- EuZnSi in Immm, +1.6% biaxial strain in the (100) plane: PET-OMat-S (machine-learned potential) V/N 22.6 Å³ per atom [measured: unstrained EuZnSi (P63/mmc): volume = 23.02 Å³/atom (diffraction)]
- Ta$_3$Hf$_4$ in Imm2, 12 GPa: AM05 V/N 18.4 Å³ per atom
- Zr$_2$InTlO$_6$ in Amm2: SevenNet-0 (machine-learned potential) V/N 15.1 Å³ per atom
- rock-salt titanium nitride in Fm$\bar{3}$m: DFT-PBEsol V/N 9.3 Å³ per atom [measured: volume = 9.49 Å³/atom (diffraction)]
- cubic tungsten trioxide, (001) biaxial strain, ε = +1%: AM05 V/N 14.1 Å³ per atom [measured: unstrained WO3 (P21/c): volume = 13.24 Å³/atom (diffraction)]
- 2H-silicon carbide in P6$_3$mc, starting from the wurtzite structure: PET-OMAD-S+D3(BJ) (machine-learned potential) V/N 10.2 Å³ per atom [measured: volume = 10.34 Å³/atom (diffraction)]
- Zn$_2$CrTe$_3$ in Imm2, 1.5 GPa: DFT-PBE V/N 28.9 Å³ per atom
- ordered Hf$_{0.5}$Ti$_{0.5}$N in P4/mmm, (001) biaxial strain, ε = -1.5%: PET-OMat-S (machine-learned potential) V/N 10.5 Å³ per atom
- C15 LuRh2 in Fd-3m: DFT-PBEsol V/N 16.7 Å³ per atom [measured: volume = 16.99 Å³/atom (diffraction)]
- 2H-tungsten diselenide in P6$_3$/mmc, (0001) biaxial strain, ε = -0.75%: GFN1-xTB (tight binding) V/N 18.6 Å³ per atom [measured: unstrained WSe2 (P63/mmc): volume = 20.26 Å³/atom (diffraction)]
- Mn$_2$ZnSe$_4$ in Fd$\bar{3}$m, (001) biaxial strain, ε = +2.4%: DFT-PBE V/N 22.1 Å³ per atom
- CsScBr2Cl in P4/mmm: DFT-PBEsol V/N 29.0 Å³ per atom